We ran rSCAN on 8H-SiC (P63mc) and found that its calculated widest gap in the density of states around E_F is 2.159 eV and its calculated occupied-unoccupied gap is 2.159 eV. As measured, it has a band gap of 2.86 eV (8H, indirect, exciton gap).
We ran MVS on Sc incorporated on the Zr sublattice (Sc_Zr) in zircon (ZrSiO4) (12.5% Sc) and found that its calculated widest gap in the density of states around E_F is 5.348 eV and its calculated occupied-unoccupied gap is 0.000 eV. When undoped ZrSiO4 (I41/amd) is measured, the band gap is 7.1 eV (estimate from synchrotron-excited luminescence spectra).